Simulation summary

At the DFT (PBEsol) level, Ni₂AuIn₃ in Cccm, no. 66 (P = 5 GPa) shows a unit-cell parameter a of 5.220 Å, a lattice constant b of 9.315 Å, a lattice constant c of 8.802 Å, a density of 10.22 g cm⁻³, a mean distance to the closest neighbouring atom of 2.619 Å and a shortest Au nearest-neighbour distance of 2.610 Å.

At the DFT (PBEsol) level, Sc₂GaN₃ in Immm, no. 71 (+3.6% uniaxial deformation along [100]) shows a unit-cell parameter a of 3.223 Å, a lattice constant b of 4.407 Å, a lattice constant c of 9.209 Å, a density of 5.120 g cm⁻³, a mean distance to the closest neighbouring atom of 2.204 Å and a shortest Ga nearest-neighbour distance of 2.204 Å.

According to r2SCAN meta-GGA, L12 Ni₃Ge in Pm3̄m, no. 221 (remark: doubtful) has a density of states within about 0.2 eV of the Fermi energy of 0.482 states/eV per atom.

At the DFT (PBEsol) level, SnSi₄CGe₄ in R3m, no. 160 (P = 4 GPa) shows a unit-cell parameter a of 3.768 Å, a lattice constant c of 47.24 Å, a density of 4.577 g cm⁻³, a mean distance to the closest neighbouring atom of 2.286 Å, a shortest Si nearest-neighbour distance of 2.218 Å and a maximum first-shell bond length around silicon of 2.361 Å.

According to SevenNet-0 (machine-learned potential), TiWB₃ in Cmcm, no. 63 has an atomic volume of 9.5 Å^3/atom.

According to PW91, rutile GeO2 in P42/mnm (+2.25% shear strain between [100] and [001]) has a calculated smallest valence-to-conduction band gap at the same k-point of 1.219 eV. Experiment gives unstrained GeO2 (rutile, P42/mnm) a band gap of 4.68 eV (10 K, optical absorption).

According to r2SCAN meta-GGA, Nb3W3C2N4 in Cm has a shortest N nearest-neighbour distance of 2.158 Å and a maximum first-shell bond length around nitrogen of 2.259 Å.

According to DFT (PBEsol), Be₃CdS₃Se in R3m, no. 160 (lattice parameters set to Be₃ZnS₃Se values) has a conduction-band effective mass of 0.38 m₀.

At the DFT-LDA level, Ge₃Si₃N₈ in R3, no. 146 shows a calculated band-gap energy of 2.88 eV.

At the r2SCAN meta-GGA level, AgInW₂O₈ in P2/c, no. 13 (biaxially strained by -2.4% in the (001) plane, cell otherwise fixed) shows a calculated band-gap energy of 2.03 eV. When AgInW2O8 (P2/c) is measured, the band gap is 3.12 eV (nanostructure, UV-vis diffuse reflectance).

At the DFT (PBEsol) level, HfCrSb₂ in P3̄m1, no. 164 (lattice parameters set to TiCrSb₂ values) shows a density of states within about 0.2 eV of the Fermi energy of 0.478 states/eV per atom, an average Fermi velocity of 2.934 10⁵ m/s, a spin polarization ratio near the Fermi energy of -4.03 % and a largest on-site spin moment of 2.170 μ_B.

According to DFT-LDA, Ge₂Mo₃C₃Sn₂ in P3m1, no. 156 has an atomic volume of 16.6 Å^3/atom.